{"compound": "Magnéli phase tetratitanium heptaoxide", "method": "rev-vdW-DF2", "remark": "open d shells are described poorly without a U; only collinear orders in a small cell were searched", "net moment m per formula unit [μB]": 0.58, "maximum on-site magnetic moment [μB]": 0.20}
{"compound": "MoOCl3 (molybdenum trichloride oxide)", "space_group": "P21/c, #14", "method": "r²SCAN+rVV10//rev-vdW-DF2", "remark": "has imaginary modes; open d shells are described poorly without a U; only collinear orders in a small cell were searched", "net moment m per formula unit [μB]": 0.00, "maximum on-site magnetic moment [μB]": 0.84}
{"compound": "vanadium(IV) oxide(R)", "method": "r²SCAN+rVV10//rev-vdW-DF2", "remark": "has imaginary modes; open d shells are described poorly without a U; only collinear orders in a small cell were searched", "net moment m per formula unit [μB]": 1, "maximum on-site magnetic moment [μB]": 1.07}
{"compound": "CdCl2-type cobaltous chloride", "observed": "ordered moment = 3 μB (for Co, by neutron diffraction)", "method": "RPBE//rev-vdW-DF2", "remark": "open d shells are described poorly without a U; only collinear orders in a small cell were searched", "net moment m per formula unit [μB]": 0.00, "maximum on-site magnetic moment [μB]": 2.53}
{"compound": "cubic tetranickel nitride", "method": "optB88-vdW//rev-vdW-DF2", "remark": "only collinear orders in a small cell were searched", "net moment m per formula unit [μB]": 1.32, "maximum on-site magnetic moment [μB]": 0.63}
{"compound": "MoBr4 (molybdenum(IV) bromide)", "space_group": "C2/m, #12", "method": "rev-vdW-DF2", "remark": "open d shells are described poorly without a U; only collinear orders in a small cell were searched", "net moment m per formula unit [μB]": 0.10, "maximum on-site magnetic moment [μB]": 0.09}
{"compound": "VCl4 (vanadium(IV) chloride)", "space_group": "P21/c, #14", "method": "optB88-vdW//rev-vdW-DF2", "remark": "open d shells are described poorly without a U; only collinear orders in a small cell were searched", "net moment m per formula unit [μB]": 1, "maximum on-site magnetic moment [μB]": 0.95}
{"compound": "Co23B6", "space_group": "Fm-3m", "method": "r²SCAN+rVV10//rev-vdW-DF2", "remark": "a lower electronic state may exist; only collinear orders in a small cell were searched", "net moment m per formula unit [μB]": 34.28, "maximum on-site magnetic moment [μB]": 2.12}
{"compound": "CuO (copper monoxide)", "space_group": "P42/mmc, #131", "observed": "CuO (C2/c): ordered moment = 0.65 μB (for Cu)", "method": "r²SCAN+rVV10//rev-vdW-DF2", "remark": "open d shells are described poorly without a U; only collinear orders in a small cell were searched", "net moment m per formula unit [μB]": 0.00, "maximum on-site magnetic moment [μB]": 0.54}
{"compound": "VF2", "space_group": "P42/mnm", "method": "rev-vdW-DF2", "remark": "has imaginary modes; open d shells are described poorly without a U; only collinear orders in a small cell were searched", "net moment m per formula unit [μB]": 0.00, "maximum on-site magnetic moment [μB]": 2.65}
{"compound": "Sc7Cl10 (heptascandium decachloride)", "space_group": "C2/m, #12", "method": "RPBE//rev-vdW-DF2", "remark": "has imaginary modes; open d shells are described poorly without a U; only collinear orders in a small cell were searched", "net moment m per formula unit [μB]": 0.12, "maximum on-site magnetic moment [μB]": 0.12}
{"compound": "IrF4 (iridium(IV) fluoride)", "space_group": "Fdd2, #43", "method": "RPBE//rev-vdW-DF2", "remark": "open d shells are described poorly without a U; only collinear orders in a small cell were searched", "net moment m per formula unit [μB]": 1, "maximum on-site magnetic moment [μB]": 0.65}
{"compound": "Ni", "space_group": "Fm-3m", "observed": "ordered moment = 0.6 μB (fcc, for Ni, 0 K, neutron diffraction)", "method": "RPBE//rev-vdW-DF2", "remark": "only collinear orders in a small cell were searched", "net moment m per formula unit [μB]": 0.64, "maximum on-site magnetic moment [μB]": 0.64}
{"compound": "MoF3 (molybdenum(III) fluoride)", "space_group": "R-3c, #167", "observed": "ordered moment = 3 μB (distorted ReO3 type, for Mo)", "method": "r²SCAN+rVV10//rev-vdW-DF2", "remark": "has imaginary modes; open d shells are described poorly without a U; only collinear orders in a small cell were searched", "net moment m per formula unit [μB]": 0.00, "maximum on-site magnetic moment [μB]": 2.46}
{"compound": "Co2B (dicobalt boride)", "space_group": "I4/mcm, #140", "observed": "ordered moment = 0.764 μB (for Co, saturation magnetization)", "method": "RPBE//rev-vdW-DF2", "remark": "only collinear orders in a small cell were searched", "net moment m per formula unit [μB]": 2.09, "maximum on-site magnetic moment [μB]": 1.06}
{"compound": "NiBr2 (nickelous bromide)", "space_group": "R-3m, #166", "observed": "ordered moment = 2 μB (CdCl2 type, for Ni)", "method": "RPBE//rev-vdW-DF2", "remark": "open d shells are described poorly without a U; only collinear orders in a small cell were searched", "net moment m per formula unit [μB]": 0.00, "maximum on-site magnetic moment [μB]": 1.40}
{"compound": "Zn6Mo", "space_group": "Fm-3m, #225", "method": "r²SCAN+rVV10//rev-vdW-DF2", "remark": "only collinear orders in a small cell were searched", "net moment m per formula unit [μB]": 0.28, "maximum on-site magnetic moment [μB]": 0.26}
{"compound": "ScCl (scandium(I) chloride)", "space_group": "R-3m, #166", "method": "r²SCAN+rVV10//rev-vdW-DF2", "remark": "open d shells are described poorly without a U; only collinear orders in a small cell were searched", "net moment m per formula unit [μB]": 0.84, "maximum on-site magnetic moment [μB]": 0.78}
{"compound": "WOF3", "space_group": "P212121", "method": "optB88-vdW//rev-vdW-DF2", "remark": "open d shells are described poorly without a U; only collinear orders in a small cell were searched", "net moment m per formula unit [μB]": 0.82, "maximum on-site magnetic moment [μB]": 0.66}
{"compound": "Magnéli phase Ti6O11", "space_group": "P-1", "method": "r²SCAN+rVV10//rev-vdW-DF2", "remark": "has imaginary modes; open d shells are described poorly without a U; a lower electronic state may exist; only collinear orders in a small cell were searched", "net moment m per formula unit [μB]": 2, "maximum on-site magnetic moment [μB]": 0.37}
{"compound": "VO3", "space_group": "C2/m, #12", "method": "RPBE//rev-vdW-DF2", "remark": "has imaginary modes; open d shells are described poorly without a U; only collinear orders in a small cell were searched", "net moment m per formula unit [μB]": 0.50, "maximum on-site magnetic moment [μB]": 0.97}
{"compound": "Magnéli phase Ti7O13", "method": "r²SCAN+rVV10//rev-vdW-DF2", "remark": "has imaginary modes; open d shells are described poorly without a U; only collinear orders in a small cell were searched", "net moment m per formula unit [μB]": 2, "maximum on-site magnetic moment [μB]": 0.34}
{"compound": "oxyvanite (trivanadium pentoxide)", "observed": "V3O5 (P2/c): ordered moment = 1.05 μB (for V, 1.5 K, neutron powder diffraction)", "method": "RPBE//rev-vdW-DF2", "remark": "open d shells are described poorly without a U; only collinear orders in a small cell were searched", "net moment m per formula unit [μB]": 5, "maximum on-site magnetic moment [μB]": 1.69}
{"compound": "Ni2H", "space_group": "P-3m1, #164", "method": "optB88-vdW//rev-vdW-DF2", "remark": "only collinear orders in a small cell were searched", "net moment m per formula unit [μB]": 0.27, "maximum on-site magnetic moment [μB]": 0.13}
{"compound": "CoI2 (cobaltous iodide)", "space_group": "C2/m, #12", "method": "r²SCAN+rVV10//rev-vdW-DF2", "remark": "open d shells are described poorly without a U; only collinear orders in a small cell were searched", "net moment m per formula unit [μB]": 0.00, "maximum on-site magnetic moment [μB]": 2.39}
{"compound": "Sc2C", "space_group": "P-3m1", "method": "r²SCAN+rVV10//rev-vdW-DF2", "remark": "only collinear orders in a small cell were searched", "net moment m per formula unit [μB]": 0.00, "maximum on-site magnetic moment [μB]": 0.18}
{"compound": "MoCl5 (molybdenum(V) chloride)", "space_group": "P-1, #2", "method": "optB88-vdW//rev-vdW-DF2", "remark": "has imaginary modes; open d shells are described poorly without a U; only collinear orders in a small cell were searched", "net moment m per formula unit [μB]": 1, "maximum on-site magnetic moment [μB]": 0.82}
{"compound": "CdCl2-type nickelous iodide", "space_group": "R-3m, #166", "observed": "ordered moment = 1.6 μB (for Ni, 4.2 K, neutron diffraction)", "method": "optB88-vdW//rev-vdW-DF2", "remark": "open d shells are described poorly without a U; only collinear orders in a small cell were searched", "net moment m per formula unit [μB]": 0.00, "maximum on-site magnetic moment [μB]": 1.21}
{"compound": "Ta3O8", "space_group": "Pmma, #51", "method": "r²SCAN+rVV10//rev-vdW-DF2", "remark": "open d shells are described poorly without a U; only collinear orders in a small cell were searched", "net moment m per formula unit [μB]": 1, "maximum on-site magnetic moment [μB]": 0.22}
{"compound": "Nb3Cl8 (triniobium octachloride)", "space_group": "P-3m1, #164", "method": "r²SCAN+rVV10//rev-vdW-DF2", "remark": "open d shells are described poorly without a U; only collinear orders in a small cell were searched", "net moment m per formula unit [μB]": 0.00, "maximum on-site magnetic moment [μB]": 0.25}
{"compound": "AlSc2", "space_group": "P63/mmc, #194", "method": "r²SCAN+rVV10//rev-vdW-DF2", "remark": "only collinear orders in a small cell were searched", "net moment m per formula unit [μB]": 0.79, "maximum on-site magnetic moment [μB]": 0.43}
{"compound": "TiBr3", "space_group": "R-3", "method": "optB88-vdW//rev-vdW-DF2", "remark": "has imaginary modes; open d shells are described poorly without a U; only collinear orders in a small cell were searched", "net moment m per formula unit [μB]": 1, "maximum on-site magnetic moment [μB]": 0.91}